1. hexagonal S4 W1 Zr1 [P6̄m2, #187], (0001) in-plane biaxial strain of -2%: PBE+D3(BJ) lattice constant a 3.261 Å, lattice constant c 12.13 Å, density 5.993 g/cm³, mean distance to the nearest neighbour 2.468 Å, shortest distance from S to its first shell of neighbours 2.430 Å, longest distance from S to its first shell of neighbours 2.505 Å
2. Mo6PtSi [Pm-3]: PET-OMAD-S (machine-learned potential) lowest optical phonon at the zone centre (negative if imaginary) 119.6 cm⁻¹
3. LiSbS3 [R3c]: PET-OMAD-S (machine-learned potential) elastic constant C44 27.38 GPa, Poisson's ratio (Hill average) 0.282, longitudinal speed of sound in a polycrystal 4.692 km/s, transverse speed of sound in a polycrystal 2.585 km/s, elastic Debye temperature 316.6 K
4. monoclinic Mg1 Te3 Zn2 [Cm, #8], uniaxial [100] strain of +3%, laterally clamped: DFT (PBEsol) energy relative to the unstrained cell 5.919 meV/atom, uniaxial stress, positive in tension 2.090 GPa
5. PbHgSeTe [R3m]: PBE+D3(BJ) (remark: without LO-TO splitting) highest zone-center phonon frequency 142 cm⁻¹
6. trigonal Ge1 Se3 Sn2 [P3̄m1, #164], (0001) in-plane biaxial strain of -0.75%: rev-vdW-DF2 volume 26 Å³ per atom
7. orthorhombic Mo1 Ti1 [Cmmm, #65], -0.8% uniaxial deformation along [010]: PBEsol+SOC density of states within about 0.2 eV of the Fermi level 1.234 states/eV per atom, mean Fermi velocity 4.342 10⁵ m/s
8. Ba2SnPbO6 [P4/mmm], -2% biaxial strain in the (100) plane: DFT (PBEsol) lattice constant c 8.242 Å, density 8.020 g/cm³, mean distance to the nearest neighbour 2.219 Å, shortest distance from Ba to its first shell of neighbours 2.884 Å, longest distance from Ba to its first shell of neighbours 2.988 Å, strain normal to the (100) plane 1.184 %
9. Pb2HfTiO6 [Amm2]: HSE03 calculated smallest direct gap 3.618 eV
10. tetragonal Fe3 Mn1 [P4/mmm, #123], (110) in-plane biaxial strain of +2%: DFT-LDA density of states within about 0.2 eV of the Fermi level 1.334 states/eV per atom, mean Fermi velocity 2.286 10⁵ m/s, spin polarisation near the Fermi level 48.26 %, largest spin moment on one atom 2.087 μB
11. trigonal Ge2 Sb1 Te5 V1 [P3m1, #156], (0001) in-plane biaxial strain of +1.6%: DFT-LDA net magnetic moment 0.2 μB per atom
12. tetragonal Mg3 Mn1 Te4 [P4̄m2, #115], (001) in-plane biaxial strain of +2.25%: DFT-LDA net magnetic moment 0.0 μB per atom
13. MnI2 [P-3m1], at 2 GPa: rev-vdW-DF2 (remark: not the ground state) calculated band gap 0.6 eV [experiment: MnI2 (P-3m1): band gap = 4.4 eV (film, 1 layer, scanning tunnelling microscopy and spectroscopy)]
14. monoclinic ordered Ga₁.₅Al₀.₅O₃ [Cm, #8], -1.6% uniaxial deformation along [010]: DFT (PBE) longest distance from O to its first shell of neighbours 2.079 Å, mean transverse strain 0.399 %
15. hcp lanthanum: DFT (PBEsol) bulk modulus 27 GPa [experiment: La (hexagonal, P63/mmc): bulk modulus = 28 GPa]
16. wurtzite aluminum nitride [P6₃mc, #186], (101̄0) in-plane biaxial strain of -2.4%: HSEsol calculated band gap 5.5 eV [experiment: unstrained AlN (wurtzite, P63mc): band gap = 6.2 eV (300 K, direct)]